Calculated properties

Within r2SCAN meta-GGA, Pt$_2$PdGa (P4/mmm, no. 123) is found to have a cell volume per atom of 14.8 Å³ per atom.
Experimentally, unstrained NbPt2 (Immm) has a volume of 15.60 Å³/atom (diffraction). Within HISS, NbPt$_2$ (Immm, no. 71) (uniaxial [010] strain of +3%) is found to have a cell volume per atom of 15.6 Å³ per atom.
Pb$_2$Si (I$\bar{4}$m2, no. 119) was studied in PET-OMat-S (machine-learned potential), where its cell volume per atom equals 35.0 Å³ per atom.
Within PET-OMat-S+D3(BJ) (machine-learned potential), K2TlVSe4 (I-42m) (at 1.5 GPa) is found to have a cell volume per atom of 27.5 Å³ per atom.